DFT results

Compound; Symmetry; System; Theory; Remark; Result
orthorhombic KGdC2O6; No. 26; -; an estimate of Ce³⁺'s light (PBEsol ΔSCF and a learned potential's force constants); -; "estimated Stokes shift of the Ce³⁺ emission 0.26 eV; predicted full width at half maximum of each of the two Ce³⁺ emission sub-bands at 300 K 218 meV"
trigonal Nb7S12F; No. 157; -; r2SCAN+rVV10; -; "density ρ 3.98 g/cm³; ΔE vs. competing phases 32 meV atom⁻¹; cohesive energy 5.65 eV atom⁻¹; N(EF) 0.33 per eV per atom"
Ti4WN5; I4/m; -; r²SCAN; -; volume 9.6 Å3/atom
orthorhombic NiHfB; No. 62; (102) facet, nonmagnetic calculation; r²SCAN; -; surface formation energy 2.55 J m⁻²
trigonal In3ZnTe5; No. 156; -; rev-vdW-DF2; -; volume 34.3 Å3/atom
trigonal InSc8Se6S6; No. 164; -; r²SCAN; -; volume 25.2 Å3/atom
ZrP2; Pnma; (210) surface; r²SCAN; -; E_vac − EF 4.11 eV
GaSi3O3N3; P-6m2; -; r²SCAN; -; calculated energy band gap 1.03 eV
monoclinic BeZnPN3; No. 9; -; r2SCAN+rVV10; -; E_f -0.90 eV atom⁻¹
rhombohedral PaCsAs2; No. 166; -; r2SCAN+rVV10; -; "density ρ 6.51 g/cm³; ΔE vs. competing phases -51 meV atom⁻¹; cohesive energy 4.43 eV atom⁻¹"
CaV3Sb4; Fmmm; -; r²SCAN; -; "maximum local magnetic moment 1.75 Bohr magnetons; μ_0M_s 0.00 T; absolute spin polarisation at the Fermi level 0.00 %"
trigonal PtBa2; No. 164; -; r2SCAN+rVV10; -; "sliding barrier ΔE_slide 0.76 meV/Å²; interlayer slip barrier (harder-to-shear interface if there are two) 0.76 meV/Å²"
tetragonal AlLa4N3; No. 99; -; r²SCAN; -; volume 20.9 Å3/atom
Pt2GeSi; P21/m; (001) surface, slab: large; RPBE; -; "E_ads(H) from RPBE 0.02 eV; CO adsorption energy (RPBE) -0.60 eV; RPBE adsorption energy difference ΔE_H − ΔE_CO 0.62 eV"
monoclinic Ti8O15; No. 12; -; r²SCAN; -; "maximum local magnetic moment 0.45 Bohr magnetons; μ_0M_s 0.02 T; absolute spin polarisation at the Fermi level 61 %; min(E_non-FM) − EFM -20 meV per magnetic atom"
tetragonal Bi2Ta4Hf2Na; No. 139; (001) facet; r²SCAN; on (001), next to Hf and Ta; r2SCAN energy of H2 fragments coadsorbed on neighboring sites 0.06 eV
2H-GaSb; -; (11-20) facet; r2SCAN+rVV10; -; surface formation energy 0.61 J m⁻²
triclinic InAgLu22Ba12O48; No. 1; -; r²SCAN; -; "density ρ 8.58 g/cm³; ΔE vs. competing phases 59 meV atom⁻¹; cohesive energy 6.47 eV atom⁻¹"
hexagonal BeSr2SiF2; No. 194; -; HSE; -; calculated energy band gap 1.01 eV
LiInO2; Pmm2; O vacancy; the study of a defect (r2SCAN, against HSE06's band edges, with one trapped carrier's self-interaction removed); -; O vacancy formation energy under O-poor conditions with the Fermi level at mid-gap -1.01 eV
hexagonal VO2; No. 194; -; r2SCAN+rVV10; the magnetic order is undecided; magnetic moment per atom 0.28 Bohr magnetons per atom
trigonal AlSi29C29N; No. 157; V_C; r2SCAN, against HSE06's band edges; -; depth of the defect's deepest level from the nearer band edge 1.28 eV
monoclinic Ni5V; No. 10; -; r²SCAN; -; "maximum local magnetic moment 0.51 Bohr magnetons; μ_0M_s 0.37 T; absolute spin polarisation at the Fermi level 47 %; min(E_non-FM) − EFM 7 meV per magnetic atom"
trigonal TaHfAlSr3O9; No. 158; -; r²SCAN; -; "density ρ 7.04 g/cm³; ΔE vs. competing phases 19 meV atom⁻¹; cohesive energy 6.70 eV atom⁻¹"